At the PET-OMAD-S (machine-learned potential) level, C54 TiSi2 (Fddd, orthorhombic) (under an applied pressure of 12 GPa) shows a volume of 12.8 Å³ per atom. In the lab, TiSi2 (Fddd) at ambient pressure shows a volume of 14.14 Å³/atom (diffraction).
At the rSCAN level, zinc-blende ZnSe shows a volume of 22.7 Å³ per atom. In experiments on ZnSe (F-43m), the volume is 22.76 Å³/atom (diffraction).
According to r2SCAN, C15 Mo2Zr (Fd-3m, cubic) has a bulk resistivity at room temperature of 13.1 μΩ cm.
According to PBE, PdLi (P-6m2, hexagonal) has an electronic density of states near the Fermi level (within about 0.2 eV) of 0.320 states/eV per atom and a mean Fermi velocity ⟨vF⟩ of 7.379 10⁵ m/s.
According to PBEsol, B3 BeS has an electron effective mass m* of 0.36 m₀.
According to r2SCAN, alpha-Zr (P63/mmc) has a bulk resistivity at room temperature of 42.0 μΩ cm. As measured, it has a resistivity of 40 μΩ cm (hexagonal, 273 K).
According to PET-MAD-S 1.6 (machine-learned potential), Zr2RuN (P63/mmc) has a shear modulus (VRH average) of 85.62 GPa, a Young's modulus (Voigt–Reuss–Hill average) of 223.7 GPa, a C11 of 324.1 GPa, a C12 of 101.5 GPa, a C13 of 129.7 GPa and a C33 of 367.6 GPa.
According to LDA, Cu2La (P6/mmm, hexagonal) (+0.8% uniaxial deformation along [0001]) has an electronic density of states near the Fermi level (within about 0.2 eV) of 0.587 states/eV per atom, a mean Fermi velocity ⟨vF⟩ of 5.592 10⁵ m/s, a strain-induced change in total energy of 0.270 meV atom⁻¹ and a σ (uniaxial, tension positive) of 0.443 GPa.
At the PBE level, BeZnS2 (P-4m2) shows a directionally averaged hole effective mass (harmonic mean) of 0.450 m₀, a shear modulus (VRH average) of 45.71 GPa, a Young's modulus (Voigt–Reuss–Hill average) of 111.3 GPa, a C11 of 128.2 GPa and a C12 of 8.76 GPa.
According to optB88-vdW, cristobalite-type BPO4 (I-4, tetragonal) (+3% biaxial strain in (100), no Poisson relaxation) has a calculated bandgap of 6.93 eV.
At the PBEsol+D3(BJ) level, alpha′-InAg3 (Pm-3m, cubic) (-1% equibiaxial strain in (001)) (remark: doubtful) shows an electronic density of states near the Fermi level (within about 0.2 eV) of 0.278 states/eV per atom.
According to PBEsol, dolomite MgCaC2O6 (under an applied pressure of 8 GPa) has a C33 of 141.2 GPa, a C44 of 51.32 GPa, a VRH Poisson's ratio of 0.328, a vL (polycrystal) of 8.072 km/s, a transverse wave speed cT in a polycrystalline solid of 4.083 km/s and an elastic-constant Debye temperature TD of 635.4 K. When MgCaC2O6 (R-3) at ambient pressure is measured, the C33 is 112.8 GPa (ultrasonic) and the Debye temperature is 602.5 K (single crystal, 298 K, from elastic constants, Hill average from single-crystal elastic constants, ultrasonic pulse). When MgCaC2O6 (dolomite, R-3) at ambient pressure is measured, the C44 is 39.8 GPa, the longitudinal speed of sound is 7.3465 km/s and the transverse speed of sound is 3.96 km/s (isotropic polycrystalline average). When MgCaC2O6 (R-3) at ambient pressure is measured, the Poisson's ratio is 0.293 (295 K, Voigt-Reuss-Hill average of measured elastic constants).
According to PET-OMAD-S (machine-learned potential), β-LuBO3 has a C44 of 26.21 GPa, a VRH Poisson's ratio of 0.371, a vL (polycrystal) of 4.759 km/s, a transverse wave speed cT in a polycrystalline solid of 2.153 km/s and an elastic-constant Debye temperature TD of 319.3 K.
According to PBE, CdMg2 (Cmcm, orthorhombic) has an electronic density of states near the Fermi level (within about 0.4 eV) of 0.307 states/eV per atom and an enthalpy of mixing ΔH_mix with respect to pure P63/mmc cadmium and P63/mmc magnesium of -80.74 meV atom⁻¹.
According to PET-MAD-S 1.6 (machine-learned potential), Ga2Al2Sr (P-3m1, trigonal) (remark: without LO-TO splitting) has a highest phonon wavenumber at q = 0 (without LO–TO splitting) of 263 cm^-1.
At the LDA level, ZrO2 (P42/nmc) (+3% uniaxial strain along [110], other dimensions held) shows a strain-induced change in total energy of 14.68 meV atom⁻¹ and a σ (uniaxial, tension positive) of 14.13 GPa.